1. AgAlS4Zn2 (No. 121): DFT-r2SCAN energy of formation -0.93 eV per atom
2. OTi3Zn (No. 63): r2SCAN+rVV10 bulk modulus 163 GPa
3. As2GeTe4 (No. 166): DFT-HSE06 calculated least direct gap 0.68 eV, calculated band gap with spin-orbit coupling 0.26 eV
4. chalcopyrite BeSnAs2 (I-42d): DFT-HSE06 calculated least direct gap 1.51 eV
5. AsCs2Te3 (No. 14), (100) facet: r2SCAN+rVV10 surface energy 0.27 J/m²
6. Tl4CdI6 (P4/mnc): r2SCAN+rVV10 energy of formation -0.74 eV per atom
7. NiPTa (No. 62), (012) facet, no spin: DFT-r2SCAN surface energy 1.99 J/m²
8. AuBi2 (No. 205): DFT-r2SCAN volume 28.3 Å³ per atom
9. O2PbRb2 (No. 2): DFT-HSE06 calculated band gap 2.70 eV
10. BeCoTa4 (No. 124), (332) facet, no spin: DFT-r2SCAN work function 4.41 eV
11. MgAl2GeN4 (Pc): HSE06 with spin-orbit coupling where it matters, at 300 K density-of-states mass of the electrons in HSE06 0.30 mₑ
12. Lu2MnNiO6 (No. 14), (111) facet: r2SCAN+U adsorption energy of H on an anion -1.96 eV
13. TlCu4Se3 (P4/mmm): r2SCAN+rVV10 energy of formation -0.23 eV per atom
14. Cd12S16SnZn3 (No. 217): r2SCANh calculated band gap 1.59 eV
15. AlSbSe3 (No. 36), (010) facet: r2SCAN+rVV10 surface energy 0.13 J/m²
16. B6O18RhSr6Y (No. 148): DFT-r2SCAN net moment 0.00 μB per atom
17. MgMnF5 (C2/c): DFT-HSE06 calculated least direct gap 3.08 eV
18. RaPd2Sb (Pnma): DFT-r2SCAN net moment 0.00 μB per atom
19. Cd2Cl2P (No. 14): DFT-r2SCAN electronic permittivity by r2SCAN 5.12
20. La5Ga2Bi (I4/mcm): r2SCAN+rVV10 volume 31.2 Å³ per atom
21. ScAl3N4 (Cm): DFT-HSE06 net moment 0.00 μB per atom
22. TiV2O5 (C2/c): r2SCAN+U density 4.54 g/cm³, energy above competing phases 17 meV/atom [measured: density = 4.536 g/cm³ (berdesinskiite, from X-ray cell)]
23. alpha-HNaO (No. 63): r2SCAN+rVV10 volume 10.2 Å³ per atom [measured: HNaO (P21/m): volume = 10.98 Å³/atom (diffraction)]
24. Cs8In2O7 (No. 14), (011) facet: DFT-r2SCAN surface energy 0.34 J/m²
25. full-Heusler BiLi2Tl: r2SCAN+rVV10 density 7.92 g/cm³, energy above competing phases 10 meV/atom, cohesive energy 2.45 eV/atom, states at Fermi level 0.00 per eV per atom
26. BaGa2Ir2 (No. 70): DFT-r2SCAN calculated band gap 0.00 eV
27. double perovskite La2MnNiO6 (No. 14): HSE06 (on a learned potential's structures, which DFT didn't relax again where its forces were small, with any size correction from that potential's own relaxations, and in HSE06's lattice) migration barrier for interstitial Cu along the easiest path, by HSE06 0.649 eV
28. Li2O3Ru (No. 12): DFT-r2SCAN (remark: the magnetic order is undecided) largest atomic moment 0.58 μB, magnetisation 0.00 T, size of the spin polarisation at Fermi level 0.00 %, lead of parallel spins over the best other order -1 meV per magnetic atom
29. AlAsGa2Se3 (No. 8): DFT-r2SCAN bulk modulus 44 GPa
30. Cu2PbS2 (No. 62), (012) facet: r2SCAN+rVV10 surface energy 0.59 J/m²
31. AgZn3InS5 (P1), (012) surface: r2SCAN+rVV10 surface energy 0.58 J/m²
32. N6Ta3Y (No. 11), Ni_i defect: r2SCAN, against HSE06's band edges defect's donor level, below the conduction-band bottom 0.36 eV, defect's deepest level, from the nearer band edge 0.58 eV